According to r²SCAN+rVV10, Y5GeS4 (I4/m) (remark: 94% if the elements aren't told apart) has a fraction of the Wulff shape covered by the predominant {hkl} family of 60 %.
At the DFT (r2SCAN) level, hafnium silicide (HfSi) (Cmcm, no. 63) shows a rigidity modulus of 102 GPa and a Young modulus of 253 GPa.
According to hybrid DFT (HSE06), La3SnO6 (R-3) has a computed Eg^dir of 3.43 eV and a computed electronic band gap Eg with SOC included of 3.29 eV.
According to DFT (r2SCAN), NaBi5Nb4O18 (Cm) has a magnetic moment per atom of 0.00 μB/atom.
According to DFT (r2SCAN), the (0 0 1) surface plane of yttrium silicide (Y₃Si₄) (Immm, no. 71) has a WF of 2.56 eV.
According to hybrid DFT (HSE06), lithium nickel tin oxide (Li₅Ni₅Sn₂O₁₂) (C2, no. 5) has a maximum local magnetic moment of 1.69 μ_B, a saturation magnetic polarisation Js of 0.00 T and an E(lowest non-FM order) − E(FM) of -24 meV per magnetic atom.
At the PBE0 level, Sr₃Mg₈V(PO₄)₈ (P3̄, no. 147) shows a computed Eg^dir of 4.03 eV, a density of 3.02 g/cm³ and a decomposition energy ΔEd (compound minus competing phases) of 15 meV/atom.
According to r²SCAN+rVV10, NbW intermetallic (Cmmm, no. 65) has a cell volume per atom of 16.6 Å^3/atom.
According to DFT (r2SCAN), the (1 0 3) surface plane of YSc₂Mg₂ intermetallic (I4/mmm, no. 139) has a surface formation energy of 1.09 J m⁻².
At the r²SCAN+rVV10 level, the (101̄4) surface plane of As₂SeS₂ (R3̄m, no. 166) (remark: perhaps lowered by a distortion) shows a surface formation energy of 0.23 J m⁻².
According to DFT (r2SCAN), beta-LiAl has a formation energy of -0.19 eV per atom. Measurements on it find a formation enthalpy of -48.6 kJ/mol (experimental value quoted from Barin's thermochemical tables).
According to DFT (r2SCAN), the (1 1 1) surface plane of zirconium rhodium nitride (Zr₄Rh₂N) (Fd3̄m, no. 227) has a surface formation energy of 2.01 J m⁻².
According to DFT (r2SCAN), cerium gallium nitride (Ce₃GaN) (Pm3̄m, no. 221) has a formation energy of -0.95 eV per atom.
According to DFT (r2SCAN), Li₂TiSiO₅ (P4/nmm, no. 129) has a computed Eg^dir of 4.11 eV.
According to DFT (r2SCAN), Be35MnSe36 (Cm) has a rigidity modulus of 42 GPa and a Young modulus of 101 GPa.
At the DFT (r2SCAN) level, barium niobium oxide (BaNb₂O₆) (Pmma, no. 51) shows a formation energy of -3.08 eV per atom.
At the DFT (r2SCAN) level, the (0 0 1) surface plane of lanthanum iron bromide (La₃FeBr₃) (P2₁/m, no. 11) shows a r2SCAN energy change on adsorption of H₂ without dissociation of -0.06 eV.
At the DFT (r2SCAN) level, strontium gallium nitride (SrGaN) (P4/nmm, no. 129) shows a density of 5.08 g/cm³, a decomposition energy ΔEd (compound minus competing phases) of 22 meV/atom, an energy of cohesion of 3.86 eV per atom and an electronic density of states at the Fermi level N(EF) of 0.17 per eV per atom.
According to DFT (r2SCAN), the (0 1 1̄) surface plane of Li₄Ge₅O₁₂ (P1̄, no. 2) has a surface formation energy of 1.15 J m⁻².
At the r²SCAN+rVV10 level, Y₂Si₃O₃N₄ (P2₁, no. 4) shows a density of 4.31 g/cm³, a decomposition energy ΔEd (compound minus competing phases) of -4 meV/atom and an energy of cohesion of 6.66 eV per atom.
At the r²SCAN+rVV10 level, the (0 1 0) surface plane of CuGe₂P₃ (Cc, no. 9) shows a surface formation energy of 1.05 J m⁻².
According to r²SCAN+rVV10, the (1 1 0) surface plane of magnesium mercury telluride (Mg₃HgTe₄) (P4̄3m, no. 215) has a CBM depth below vacuum (semi-local functional) of 4.32 eV and a VBM depth below vacuum (semi-local functional) of 5.88 eV.
According to DFT (r2SCAN), ZrPt intermetallic (Pm3̄m, no. 221) has a magnetic moment per atom of 0.00 μB/atom.
At the DFT (r2SCAN) level, BaAg₂GeS₄ (I4̄2m, no. 121) shows an ε_elec from r2SCAN of 6.00.
According to r²SCANh, In2MoO6 (P42/mnm) has a computed E_gap of 2.18 eV.
At the DFT (r2SCAN) level, niobium platinum carbide (Nb₁₅PtC₈) (Cm, no. 8) shows a computed E_gap of 0.00 eV.
According to r²SCAN+rVV10, a neutral Te vacancy in Zn3Al2Te6 (C2) (Te-rich) has a defect formation energy of 2.71 eV.
According to AMSET (on r²SCAN's bands), CdZnSe2 (P-4m2) (light: sun, lifetime: 1, gap: HSE06, bands: semilocal) has a μe in the photovoltaic cell of 448.5 cm² V⁻¹ s⁻¹ and a μh in the photovoltaic cell of 34.0 cm² V⁻¹ s⁻¹.
According to DFT (r2SCAN), interstitial C in MnCo7 (Fm-3m) has a single-atom carbon binding energy in the host of -1.05 eV, a ΔV_rel(C_i) of 5.9 Å^3 and a change in total magnetic moment of the cell on adding one C atom of -1.79 μ_B.
At the DFT (r2SCAN) level, the (1 0 0) surface plane of scandium tin nitride (Sc₃SnN) (Pm3̄m, no. 221) shows a surface formation energy of 1.19 J m⁻².
At the DFT (r2SCAN) level, the (1 0 1̄) surface plane of tantalum niobium carbide (Ta₄Nb₂C₅) (C2/m, no. 12) shows a WF of 3.65 eV.
According to r²SCAN+rVV10, MgHf(BO3)2 (R-3) has a formation energy of -3.11 eV per atom.